DFT results

Calculations on a lead-on-indium substitution (PbIn) (site 2 of 2) in In₂Al₅As₅Sb₂ (space group Cm) (1 of 6 replaced) with WC (remark: doubtful: it includes the strain energy of another functional's geometry) yield a substitution energy of 1.24 eV. With HSE06, we obtain for the (001) face of tetragonal yttrium orthoniobate (8.2 Å thick film) an ionization potential (IP) of 8.33 eV. Calculations on a (010) slab of SrAg₂In₅ (around 12 Å in thickness, indices relative to the ordered structure's axes, outermost In exchanged for Ga) with PBEsol yield a theoretical bandgap of 0.00 eV. Calculations on Ti₅C₄N (space group Immm) with SCAN+rVV10 (remark: doubtful: it includes the strain energy of another functional's geometry) yield a formation enthalpy of -1.27 eV per atom. Calculations on NbMo2Si6 (space group C222) with optB88-vdW yield a near-Fermi-level density of states (DOS, window half-width ≈ 0.4 eV) of 0.265 states/eV per atom. Calculations on Ta2Nb2Ru (space group I4/mmm) with vdW-DF3-opt1 yield a near-Fermi-level density of states (DOS, window half-width ≈ 0.2 eV) of 0.630 states/eV per atom. Calculations on the (0001) face of trisodium bismuthide (Na₃Bi) (space group P3̄c1) (14.4 Å thick film) with r²SCAN+D4 yield an ionization potential (IP) of 2.85 eV. With MACE-MPA-0 (machine-learned potential), we obtain for Ni₂Cu₃Al₂In₃ (space group Cm) a formation enthalpy of -0.16 eV per atom. With HISS+SOC, we obtain for Ga₄Se₃S (space group C2/m) a theoretical minimum vertical band gap of 2.378 eV and a direction-averaged hole mass mh (harmonic mean) of 0.369 m₀. Calculations on a cadmium-on-palladium substitution (CdPd) in Pt₅Pd (space group P4/mmm) (1 of 4 replaced) with SG4 yield a near-Fermi-level density of states (DOS, window half-width ≈ 0.4 eV) of 1.471 states/eV per atom. Calculations on BaPtGe₃ (space group I4mm) with r2SCAN yield an atomic volume of 21.7 Å³/atom. As measured, it has a volume of 21.31 Å³/atom (293 K, diffraction). Calculations on Ba₆PdAu₂Ag (space group R3) with r²SCAN+SOC yield a near-Fermi-level density of states (DOS, window half-width ≈ 0.4 eV) of 0.680 states/eV per atom. With HSE06, we obtain for IrCo4Pt (space group P-3m1) a net spin moment of 1.47 Bohr magnetons per atom. Calculations on the (100) surface of ZrTaN3 (space group Pnma) (8.6 Å film) with EV93 yield an ionization potential (IP) of 4.86 eV. Calculations on a neutral aluminum-on-palladium antisite defect (AlPd) (4-fold site) in La₂Pd₃CuAl₄ (space group P4̄m2) (30-atom simulation cell, with respect to the elemental phases) with PET-MAD-S 1.6 (machine-learned potential) yield a formation enthalpy of 0.93 eV. With PBEsol+DMFT, we obtain for ferrous sulphate (FeSO₄) (space group Pmn2₁) (remark: not the ground state) a maximum dynamically screened moment of a d shell in the paramagnetic state of 3.887 μB and a maximum short-time (τ = 0) d-shell moment of 3.902 μB. Calculations on CdSiPAs (space group I2₁2₁2₁) with r2SCAN yield an atomic volume of 22.5 Å³/atom. With PET-OMAD-S (machine-learned potential), we obtain for a neutral zinc vacancy defect (VZn) (14-fold site) in Au₃AgZn₄ (space group R3̄m) (32-atom simulation cell, with respect to the elemental phases) a formation enthalpy of 0.83 eV. Calculations on Bi substituting for V in V3S4 (space group P63/m) (1 in 12) with rMS-RPBEl yield a near-Fermi-level density of states (DOS, window half-width ≈ 0.4 eV) of 0.467 states/eV per atom. Calculations on a neutral tellurium-on-platinum antisite defect (TePt) (next to 2 S and 4 Te) in Pt₄S₂Se₃Te₃ (space group P1) (24-atom host supercell) with rVV10 yield a near-Fermi-level density of states (DOS, window half-width ≈ 0.4 eV) of 0.340 states/eV per atom. With PBEsol, we obtain for a neutral Mg vacancy (6-fold site) in Mg2CuTeO6 (space group P1) (30-atom cell) (remark: doubtful) a total magnetic moment per cell of 1 μB. With r2SCAN, we obtain for a neutral manganese self-interstitial (Mnᵢ) in SrB₂MnO₆ (space group R3̄) (40-atom host supercell) a greatest distance moved by any host atom of 0.491 angstrom. Calculations on the (110) face of TaVRuAl (space group F4̄3m) (6.6 Å thick film) with PBEsol yield a near-Fermi-level density of states (DOS, window half-width ≈ 0.2 eV) of 0.864 states/eV per atom, a degree of spin polarisation around EF of 43.81 % and a maximum spin magnetic moment on a single atom of 1.628 μB. With PBEsol, we obtain for the (100) face of dicopper oxide (Cu₂O) (space group Cmcm) (7.4 Å thick film) a theoretical minimum vertical band gap of 0.964 eV. When bulk Cu2O (Pn-3m) is measured, the band gap is 2.2 eV (direct). With LDA, we obtain for TiNb₃Mo₄ (space group Pmmm) (remark: doubtful: it includes the strain energy of another functional's geometry) a formation enthalpy of -0.09 eV per atom. Calculations on a neutral calcium-on-tin antisite defect (CaSn) in CaLaInSn (space group F4̄3m) (32-atom simulation cell, with respect to the elemental phases) with PBEsol (remark: doubtful) yield a formation enthalpy of 0.90 eV. With optB88-vdW, we obtain for CuAg₃TiTe₄ (space group I222) (remark: doubtful: it includes the strain energy of another functional's geometry) a formation enthalpy of -0.11 eV per atom. With HSE06, we obtain for CoNiCu4 (space group P3m1) a theoretical bandgap of 0.00 eV. Calculations on the (11-20) surface of NdAlH6 (space group R-3m) (6.3 Å film) with PBEsol yield an electron affinity of 4.51 eV. With HSE06, we obtain for the (112̄0) face of Ti₂InN (space group R3m) (9.1 Å thick film) a work function φ of 3.43 eV. With HISS, we obtain for YAuSi (space group P6₃/mmc) a near-Fermi-level density of states (DOS, window half-width ≈ 0.4 eV) of 0.306 states/eV per atom. Calculations on a neutral sulfur vacancy defect (VS) (next to 6 Sc) in Sc₂ZrS₃ (space group P6₃/mmc) (36-atom simulation cell, with respect to the elemental phases) with vdW-DF-C09 (remark: doubtful: it includes the strain energy of another functional's geometry) yield a formation enthalpy of 4.60 eV.